First-principles data

crystal	symmetry	system	method	remark	volume [Å³ per atom]	measured
cubic HgF2	-	-	PBEsol	-	14.2	volume 14.17 Å³/atom (diffraction)
Ag1 Cu1 Se4 Si1 Zn1	I-4	-	PBEsol	-	22.1	-
Bi3 La4 Sb1 Y4	I4mm	-	PBEsol	-	31.1	-
Ti3Sn	Pm-3m	+0.8% biaxial strain in the (001) plane	BEEF-vdW	-	18.1	-
As1 Ga2 P1	P3m1	+1% isotropic strain within the (0001) plane	SevenNet-0 (machine-learned potential)	-	22.5	-
Al1 Ir1 Ti1 Zn1	F-43m	uniaxial [111] strain of -2%	PET-OMat-S (machine-learned potential)	-	14.5	-
Ga2 Se2 Te1	I4_1md	-	HSE06	-	29.3	volume 28.26 Å³/atom (diffraction)
BaO2	C2/m	-	LDA	-	15.7	BaO2 (I4/mmm): volume 16.52 Å³/atom (diffraction)
Pt3 S2 Se6	P1	-	HSE06	-	19.9	-
O4 Sn1 Zr1	Cmmm	-	r2SCAN	-	12.5	-
Al1 B1 In1 P3	Pmn2_1	-	optPBE-vdW	-	19.2	-
S3 Se1 W2	Imm2	-	PBEsol	-	18.3	-
Au8 Cr1 Zr1	P4/m	-	r2SCAN+rVV10	-	17.3	-
Cd1 Cu2 S1 Te3 Ti1	Cm	-	r2SCAN	-	26.4	-
Ba4ZnCd	Cmmm	-	r2SCAN+SOC	-	45.7	-
Li1 Pd7	Fm-3m	-	r2SCAN+rVV10	-	14.4	-
Zr2VB4	Immm	-1.2% biaxial strain in the (001) plane	PET-OMAD-S (machine-learned potential)	-	10.6	-
SbBN2	P-4m2	-	optB88-vdW	doubtful: it relaxed to a cell whose proportions differ from the given one's by over 8%	11.0	-
In1 Pt1 Zr1	P-62m	-	SOGGA	-	19.0	-
Ag1 Au1 Nb1	Cmme	-	r2SCAN	-	17.5	-
Bi1 In1 O8 V2	I-4m2	-	LDA+U	-	13.1	-
Ga3 Ge4 Mn4 Zn1	Amm2	-	r2SCAN	-	15.9	-
S1 Zn1	P3m1	+1% isotropic strain within the (10-10) plane	PBEsol	-	19.4	unstrained S1 Zn1 (16-layer polytype, P63mc): volume 19.78 Å³/atom (diffraction)
Co1 Ta2	I4/mcm	-	LDA	-	14.7	volume 15.49 Å³/atom (diffraction)
Ni3SnN	Pm-3m	-1.5% biaxial strain in the (111) plane	optB88-vdW	-	12.0	-
B3 MgSe	-	+1.2% isotropic strain within the (001) plane	LDA	-	25.5	-
Hf1 Mn3 Ti2 V6	Immm	-	r2SCAN	-	13.6	-
InGa2AlAs4	P3m1	-	LDA	-	23.5	-
cubic BaF2	-	-	PBEsol	-	19.2	volume 19.86 Å³/atom (diffraction)
Al2 Hf1 Ru1	F-43m	-	PET-OMAD-S (machine-learned potential)	-	15.6	-
Sc3VRu4	P4/mmm	-	HSE12	-	15.3	-
La2NiPd	P4/mmm	-	PET-OMat-S (machine-learned potential)	-	23.6	-